First-principles data

[r2SCAN meta-GGA] Ta2NbIr (P42/mmc): lattice constant a = 5.160 Å, lattice constant c = 5.110 Å, density = 15.79 g/cm³, mean distance to the nearest neighbour = 2.641 Å
[r2SCAN+D3(BJ)] monoclinic KSnFI₂ (P2₁/m): lattice constant a = 8.264 Å, lattice constant b = 4.488 Å, lattice constant c = 9.170 Å, density = 4.501 g/cm³, mean distance to the nearest neighbour = 2.641 Å, β of the conventional cell = 110.9 °
[r2SCAN meta-GGA] Pb3SnO6 (R-3): lattice constant a = 5.930 Å, lattice constant c = 14.19 Å, density = 9.639 g/cm³, mean distance to the nearest neighbour = 2.178 Å
[r2SCAN meta-GGA] rhombohedral Zr₂PdAl₃ (R3̄m), uniaxially strained by -1.5% along [11̄00]: lattice constant a = 5.289 Å, lattice constant c = 12.66 Å, density = 5.953 g/cm³, mean distance to the nearest neighbour = 2.752 Å, shortest distance from Al to its first shell of neighbours = 2.601 Å, longest distance from Al to its first shell of neighbours = 2.680 Å
[r2SCAN meta-GGA] Ba2TaSnO6 (P4/mmm): lattice constant a = 4.153 Å, lattice constant c = 8.418 Å, density = 7.668 g/cm³, mean distance to the nearest neighbour = 2.212 Å, shortest distance from Sn to its first shell of neighbours = 2.076 Å, longest distance from Sn to its first shell of neighbours = 2.252 Å
[DFT (PBEsol)] TaTe4 (P4/mcc): lattice constant a = 6.508 Å, lattice constant c = 6.791 Å, density = 7.982 g/cm³, mean distance to the nearest neighbour = 2.865 Å; vs experiment: a = 6.515, c = 6.811 Å (X-ray diffraction)
[r2SCAN meta-GGA] beta-Sn, uniaxially strained by +1.5% along [110]: lattice constant a = 5.892 Å, lattice constant c = 3.196 Å, density = 7.108 g/cm³, mean distance to the nearest neighbour = 3.053 Å, shortest distance from Sn to its first shell of neighbours = 3.053 Å, longest distance from Sn to its first shell of neighbours = 3.196 Å; vs experiment: unstrained Sn (white tin (tetragonal), I41/amd): a = 5.82, c = 3.16 Å; unstrained Sn (white, I41/amd): density 7298 kg/m³ (293 K)
[HSE06 hybrid DFT] tetragonal LiNbO₃ (P4mm): lattice constant a = 3.883 Å, lattice constant c = 4.117 Å, density = 3.954 g/cm³, mean distance to the nearest neighbour = 1.909 Å, shortest distance from Nb to another atom = 1.764 Å; vs experiment: LiNbO3 (R3c): density 4.65 g/cm³ (single crystal, 298 K)
[DFT (PBEsol)] orthorhombic CdHg₄SSe₄ (Imm2): lattice constant a = 4.301 Å, lattice constant b = 4.302 Å, lattice constant c = 30.24 Å, density = 7.495 g/cm³, mean distance to the nearest neighbour = 2.618 Å
[r2SCAN meta-GGA] cubic MnGa (P2₁3), under an applied pressure of 5 GPa: lattice constant a = 4.800 Å, density = 7.487 g/cm³, mean distance to the nearest neighbour = 2.545 Å, shortest distance from Mn to its first shell of neighbours = 2.545 Å, longest distance from Mn to its first shell of neighbours = 2.959 Å, change in volume = -4.582 %
[r2SCAN meta-GGA] MgGeN2 (R-3m): lattice constant a = 2.960 Å, lattice constant c = 14.86 Å, density = 5.518 g/cm³, mean distance to the nearest neighbour = 2.075 Å, shortest distance from Ge to its first shell of neighbours = 2.037 Å, longest distance from Ge to its first shell of neighbours = 2.037 Å; vs experiment: MgGeN2 (Pna21): density 4.41 g/cm³ (X-ray density, X-ray powder diffraction)
[r2SCAN meta-GGA] trigonal CoCu₂ (P3̄m1): lattice constant a = 2.488 Å, lattice constant c = 6.302 Å, density = 9.140 g/cm³, mean distance to the nearest neighbour = 2.488 Å, mean distance from Co to its 12 nearest neighbours = 2.517 Å
[r2SCAN meta-GGA] Pt3Au2 (P-3m1), +2% biaxial strain in the (11-20) plane: lattice constant a = 2.824 Å, lattice constant c = 12.17 Å, density = 19.72 g/cm³, mean distance to the nearest neighbour = 2.744 Å, shortest distance from Pt to its first shell of neighbours = 2.744 Å, longest distance from Pt to its first shell of neighbours = 2.944 Å
[r2SCAN meta-GGA] RbK3Zn2Se4 (Cm): lattice constant a = 15.04 Å, lattice constant b = 6.479 Å, lattice constant c = 6.994 Å, density = 3.571 g/cm³, mean distance to the nearest neighbour = 2.845 Å, β of the conventional cell = 117.6 °
[r2SCAN meta-GGA] Zn5S4Se (Imm2): lattice constant a = 3.849 Å, lattice constant b = 19.26 Å, lattice constant c = 5.441 Å, density = 4.399 g/cm³, mean distance to the nearest neighbour = 2.343 Å
[r2SCAN meta-GGA] wurtzite BeTe: lattice constant a = 3.989 Å, lattice constant c = 6.590 Å, density = 4.996 g/cm³, mean distance to the nearest neighbour = 2.449 Å, shortest distance from Be to another atom = 2.449 Å; vs experiment: BeTe (F-43m): density 5.09 g/cm³